Calculated properties

beta-acetonitrile (C2H3N) in Cmc21, +4.5% uniaxial strain along [010], other dimensions held by HSE06+D3 => computed smallest direct gap 8.448 eV, energy relative to the unstrained cell 0.274 meV/atom, uniaxial stress, positive in tension 0.630 GPa
Bi2Si3O9 in P6_3/m, (10-10) biaxial strain, ε = +0.75% by B3PW91 => computed smallest direct gap 5.400 eV
Ga2BN3 in Imm2, at a pressure of 10 GPa by evGW@r2SCAN => computed smallest direct gap 4.921 eV
calcium orthovanadate (Ca3V2O8) in C2/m by mBJ => computed smallest direct gap 4.403 eV [observed: Ca3V2O8 (R3c): optical gap 3.55 eV (powder, UV-vis diffuse reflectance onset)]
Na2ZnSiSe4 in I-4, at 2 GPa by CAM-B3LYP => computed smallest direct gap 5.951 eV
tetragonal silicon disulfide in I-42d by r2SCAN+D3(BJ)-ATM => computed smallest direct gap 3.553 eV
Sr2SnGeP4 in I-4 by HSE06 => computed smallest direct gap 1.976 eV, hole mass (harmonic mean over directions) 0.353 m_e
Al3Ga4N4P3 in Imm2, +1.5% uniaxial strain along [010] by BEEF-vdW => computed smallest direct gap 0.208 eV
Mg4CdHgZn2Se8 in Pm by HSE06 => computed smallest direct gap 1.854 eV
MgCd2Hg2Se5 in I-4m2, +0.8% biaxial strain in the (001) plane by HSE06 => computed smallest direct gap 0.979 eV, energy relative to the unstrained cell 0.305 meV/atom, mean in-plane stress, positive in tension 0.362 GPa
Pb3Nb2O8 in R-3m by DD-r2SCANH => computed smallest direct gap 4.936 eV
CdAl4P4Te in R3m by HSE06 => computed smallest direct gap 1.638 eV
kesterite Cu2ZnGeS4 in I-4 by PBEsol => computed smallest direct gap 0.602 eV [observed: band gap 2.25 eV (single crystal, spectroscopic ellipsometry at room temperature)]
CsAgO2 in Cmcm by GW (G0W0@HSE06) => computed smallest direct gap 4.204 eV
Pb2BeCd3Se6 in P3m1 by B3LYP => computed smallest direct gap 2.007 eV
strontium chloride (SrCl2) in R-3m by PBE0 => computed smallest direct gap 7.153 eV [observed: SrCl2 (Fm-3m): band gap 7.5 eV]
Ag2CdBr2I2 in P1 by LDA => computed smallest direct gap 1.410 eV
HfSeHBr in R3m by GW (G0W0@HSE06) => computed smallest direct gap 3.457 eV
Ga2SSeTe in Pm by HSE06+D3(BJ) => computed smallest direct gap 1.123 eV
In4Ga3P6Sb in R3m by HSE06 => computed smallest direct gap 0.324 eV, hole mass (harmonic mean over directions) 0.195 m_e
LiYTi2O6 in R3 by HSE06 => computed smallest direct gap 4.873 eV
wurtzite copper hydride, (0001) biaxial strain, ε = -2.4% by PBEsol => computed smallest direct gap 1.491 eV
β-InSe in P63/mmc by B1WC => computed smallest direct gap 1.266 eV [observed: band gap 1.28 eV]
CaSbAsO6 in P-31m, lattice parameters set to SrSbAsO6 values by HSE06 => computed smallest direct gap 4.577 eV
C22H24S2 in P-1 by GW (G0W0@r2SCAN) => computed smallest direct gap 4.633 eV
ordered In0.8Al0.2N in Cm by HSE06 => computed smallest direct gap 1.107 eV
gold(III) chloride (AuCl3) in P2_1/c, (001) plane strained biaxially by +1%, remaining dimensions unchanged by HSE06+D3 => computed smallest direct gap 2.739 eV
C28H18N2O2 in P2_1/c, at a pressure of 6 GPa by HSE06+D3(BJ) => computed smallest direct gap 0.555 eV [observed: C28H18N2O2 (P21/c): optical gap 1.7 eV (film, UV-vis absorption edge)]
HgAlSbS in R3m by HSEsol => computed smallest direct gap 0.313 eV
Li2BaPH in Cmcm by HSEsol => computed smallest direct gap 1.802 eV
CTe2 in P42/mnm by HSE06+D3(BJ) => computed smallest direct gap 2.094 eV
Ga4AlBN6 in R3 by DD-RSH-CAM => computed smallest direct gap 4.554 eV